WAlO$_{4}$ (C2/m), ε$_{biax}$ = +2% in the (100) plane
functional: HSE06
volume: 10.1 Å³ per atom
measured: unstrained WAlO4 (C2/m): volume = 9.78 Å³/atom (diffraction)

Ag2SiS3 (Cc)
functional: r2SCAN
volume: 21.1 Å³ per atom

ordered Mg$_{0.375}$Hg$_{0.125}$Zn$_{0.5}$Se (P3m1), ε$_{biax}$ = -1% in the (0001) plane
functional: r2SCAN
volume: 24.5 Å³ per atom

C14 YOs2 (P63/mmc), +3.6% biaxial strain in the (0001) plane
functional: PBEsol
volume: 18.0 Å³ per atom

Ni$_{8}$PdAuSn$_{2}$ (P-1), 5 GPa
functional: r2SCAN
volume: 12.6 Å³ per atom

YGaSiGe (P4/mmm)
functional: SevenNet-l3i5 (machine-learned potential)
volume: 19.1 Å³ per atom

Mg2Sc3GaO8 (R-3m)
functional: r2SCAN
volume: 11.6 Å³ per atom

Hf$_{5}$Hg$_{4}$Al (P4/mmm)
functional: MS-B86bl
volume: 20.0 Å³ per atom

Ni$_{5}$In$_{2}$Pb (I4/mmm)
functional: r2SCAN
volume: 14.4 Å³ per atom

SrCaMgPAs (Cmc21), +3.6% biaxial strain in the (100) plane
functional: r2SCAN
volume: 27.4 Å³ per atom

ZrSnS$_{2}$Se$_{2}$ (P3m1), ε$_{biax}$ = +2.4% in the (0001) plane
functional: PET-MAD-S 1.6+D3(BJ) (machine-learned potential)
volume: 25.1 Å³ per atom

MgY$_{2}$FeO$_{6}$ (C2/m), 6 GPa
functional: PBEsol
volume: 10.3 Å³ per atom

NbNi2Si2 (I4/mmm)
functional: r2SCAN
volume: 12.8 Å³ per atom

ordered Sn$_{0.5}$Ge$_{0.4375}$Si$_{0.0625}$ (P3m1)
functional: GFN1-xTB (tight binding)
volume: 28.5 Å³ per atom

Mg$_{2}$Hg$_{5}$Se$_{2}$Te$_{5}$ (R3m)
functional: PBEsol
volume: 32.3 Å³ per atom

ordered AlAs$_{0.5}$Sb$_{0.5}$ (Aem2)
functional: r2SCAN
volume: 26.0 Å³ per atom